Simulation summary

Compound; Symmetry; System; Theory; Result; experimental value
ordered In0.2Ga0.2Al0.6P; P1; -; DFT (r2SCAN); "lattice parameter a 3.925 angstrom; cell parameter along the b axis 5.560 angstrom; lattice parameter c 10.39 angstrom"; -
ordered Hf0.75Ti0.25S0.75Se1.25; Pm; -; r²SCAN+D3(BJ); "lattice parameter a 6.064 angstrom; cell parameter along the b axis 3.660 angstrom; lattice parameter c 12.65 angstrom; mass per unit volume 6.354 g/cm^3; mean nearest-neighbor separation 2.550 angstrom; cell angle beta (conventional cell) 90.62 deg"; -
B2 PdAl; Pm-3m; Cu atom occupying an Al lattice site, 1-in-16 replacement; DFT (r2SCAN); "lattice parameter a 3.047 angstrom; mean dopant–neighbour distance over the 8 closest atoms 2.683 angstrom; volumetric strain based on volume per atom -0.471 %"; -
CsPdF6; R-3m; Ir atom occupying a Pd lattice site, 1-in-8 replacement; DFT (r2SCAN); "lattice parameter a 7.954 angstrom; lattice parameter c 7.918 angstrom; mean dopant–neighbour distance over the 6 closest atoms 1.850 angstrom; volumetric strain based on volume per atom 0.948 %"; -
CaPtGeSi2; I4mm; Pb atom occupying a Ge lattice site, 1-in-9 replacement; DFT (r2SCAN); "lattice parameter a 4.307 angstrom; lattice parameter c 10.06 angstrom; mean dopant–neighbour distance over the 5 closest atoms 2.789 angstrom; volumetric strain based on volume per atom 1.750 %"; -
Mg2NF; I41/amd; -; hybrid DFT (HSE06); "lattice parameter a 4.166 angstrom; lattice parameter c 10.07 angstrom; mass per unit volume 3.102 g/cm^3; mean nearest-neighbor separation 2.118 angstrom; shortest nearest-neighbor distance 2.118 angstrom"; a = 4.186, c = 10.042 Å (diffraction), density = 3.07 g/cm³ (tetragonal, X-ray density, powder X-ray diffraction)
Nb4CuSi; P4/mcc; Pt atom occupying a Cu lattice site, 1-in-4 replacement; DFT (r2SCAN); "lattice parameter a 6.261 angstrom; lattice parameter c 5.008 angstrom; mean dopant–neighbour distance over the 10 closest atoms 2.668 angstrom; volumetric strain based on volume per atom 1.249 %"; -
orthorhombic YNiO3 perovskite; -; Cr atom occupying an Y lattice site, 1-in-8 replacement; DFT (r2SCAN); "lattice parameter a 5.469 angstrom; cell parameter along the b axis 7.370 angstrom; lattice parameter c 5.141 angstrom; volumetric strain based on volume per atom -1.298 %"; -
YMnPt6; P4/mmm; Ag substituting for Pt (next to 4 Mn and 8 Pt), 1 in 24; DFT (r2SCAN); "lattice parameter a 4.018 angstrom; lattice parameter c 8.019 angstrom; mean dopant–neighbour distance over the 12 closest atoms 2.805 angstrom; volumetric strain based on volume per atom 0.439 %"; -
RuO2; P42/mnm; N atom occupying an O lattice site, 1-in-16 replacement; DFT (r2SCAN); "lattice parameter a 4.520 angstrom; lattice parameter c 3.072 angstrom; mean dopant–neighbour distance over the 3 closest atoms 1.891 angstrom; volumetric strain based on volume per atom 0.345 %"; -
NiFe; R3m; -; DFT (PBEsol); "lattice parameter a 2.474 angstrom; lattice parameter c 48.92 angstrom"; -
CaWO4; I41/a; Sr substituting for Ca, 25% Sr; DFT (r2SCAN); "lattice parameter a 5.308 angstrom; lattice parameter c 11.49 angstrom; mean dopant–neighbour distance over the 8 closest atoms 2.542 angstrom; volumetric strain based on volume per atom 3.092 %"; -